DFT results

With AM05, we obtain for MnP-type NiGe (remark: doubtful: it includes the strain energy of another functional's geometry) a formation energy of -0.31 eV per atom. Calculations on monoclinic ordered AlSe0.625S0.375 (space group Pm) with PBE+D3(BJ) yield a formation energy of -0.75 eV per atom. With revPBE, we obtain for orthorhombic ordered CdS0.5Se0.5 (space group Amm2) (remark: doubtful: it includes the strain energy of another functional's geometry) a formation energy of -0.42 eV per atom. Calculations on rhombohedral ordered Cs0.75Rb1.25O (space group R3m) with SevenNet-0 (machine-learned potential) (remark: doubtful: it relaxed to a cell whose proportions differ from the given one's by over 8%) yield a formation energy of -0.99 eV per atom. Calculations on orthorhombic V2AuAl4 (space group Cmcm) with DFT-PBE yield a formation energy of -0.17 eV per atom. With DFT (LDA), we obtain for SnMoS4 (space group P2/m) (remark: doubtful: it includes the strain energy of another functional's geometry) a formation energy of -0.55 eV per atom. Calculations on beta-quartz GeO2 (space group P6222) with DFT-PBEsol yield a formation energy of -1.58 eV per atom. In the lab, GeO2 (phase not stated) shows a formation enthalpy of -580 kJ/mol (298 K). Calculations on Ga2BiSe4 (space group P4/nnc) with SevenNet-l3i5 (machine-learned potential) yield a formation energy of -0.54 eV per atom. With SCAN, we obtain for rhombohedral MgPbSSe (space group R3m) (remark: doubtful: it includes the strain energy of another functional's geometry) a formation energy of -1.02 eV per atom. With DFT-PBE, we obtain for tetragonal Ag2TiMoO6 (space group P4/mmm) a formation energy of -1.58 eV per atom. With SevenNet-0 (machine-learned potential), we obtain for tetragonal Ti2Mo2Co5Ni (space group P4/mmm) a formation energy of -0.15 eV per atom. Calculations on trigonal MgGeN2 (space group P3m1) with PET-MAD-S 1.6 (machine-learned potential) yield a formation energy of -0.55 eV per atom. Calculations on orthorhombic Ru2Co (space group Fmmm) with DFT-PBEsol yield a formation energy of 0.49 eV per atom. With DFT-PBE, we obtain for orthorhombic Lu3Fe3Ga8 (space group Immm) a formation energy of -0.42 eV per atom. Calculations on trigonal ordered InAs0.5Sb0.5 (space group P3m1) with SevenNet-0 (machine-learned potential) yield a formation energy of -0.16 eV per atom. Calculations on orthorhombic MoHfS4 (space group Cmmm) with DFT-PBEsol yield a formation energy of -0.93 eV per atom. Calculations on tetragonal PtGe (space group I-4m2) with DFT-PBEsol yield a formation energy of -0.09 eV per atom. When PtGe (Pnma) is measured, the formation enthalpy is -91 kJ/mol, or -0.47 eV per atom (by direct synthesis calorimetry). With DFT (LDA), we obtain for rhombohedral CsRbPtCl3Br3 (space group R3m) a formation energy of -1.51 eV per atom. Calculations on monoclinic ordered W0.6Mo0.4Si2 (space group C2/m) with DFT-PBE (remark: doubtful: it includes the strain energy of another functional's geometry) yield a formation energy of -0.38 eV per atom. With DFT (r2SCAN), we obtain for monoclinic YNbO4 (space group P21) (remark: doubtful: it includes the strain energy of another functional's geometry) a formation energy of -3.36 eV per atom. Calculations on orthorhombic YSc4GaN6 (space group Cmmm) with r2SCAN+rVV10 yield a formation energy of -1.80 eV per atom. Calculations on orthorhombic TaTiSi2 (space group Pmc21) with DFT-PBE (remark: doubtful: it includes the strain energy of another functional's geometry) yield a formation energy of -0.59 eV per atom. Calculations on monoclinic Te2PbO6 (space group P21/c) with DFT-PBE (remark: doubtful: it includes the strain energy of another functional's geometry) yield a formation energy of -0.93 eV per atom. With DFT (LDA), we obtain for trigonal ordered HfS0.5Se1.5 (space group P-3m1) (ordered P-3m1 structure with 25% unlike-atom pairs) (remark: doubtful: it includes the strain energy of another functional's geometry) a formation energy of -1.49 eV per atom. With MACE-MPA-0 (machine-learned potential), we obtain for hexagonal SbVTe4 (space group P-6m2) (remark: doubtful: it includes the strain energy of another functional's geometry) a formation energy of -0.05 eV per atom. With revPBE, we obtain for tetragonal Sr2AgCrO4 (space group P4/mmm) (remark: not the ground state; doubtful: it includes the strain energy of another functional's geometry) a formation energy of -1.63 eV per atom. With PBE+D3(BJ), we obtain for tetragonal NaMgAs (space group P4/nmm) a formation energy of -0.65 eV per atom. Calculations on TaZrSe4 (space group P2/m) with DFT-PBE (remark: doubtful: it includes the strain energy of another functional's geometry) yield a formation energy of -1.05 eV per atom. Calculations on orthorhombic PbHgO2 (space group Pmma) with PBE+D3 (remark: doubtful: it includes the strain energy of another functional's geometry) yield a formation energy of -0.63 eV per atom. With DFT-PBE, we obtain for YScInN3 (space group I4mm) a formation energy of -1.06 eV per atom. Calculations on TiRuFe2O6 (space group R3) with MS2 (remark: doubtful: it includes the strain energy of another functional's geometry) yield a formation energy of -1.73 eV per atom. Calculations on hexagonal ordered AlSe0.5S0.5 (space group P-6m2) with PBE+D4 yield a formation energy of -0.78 eV per atom.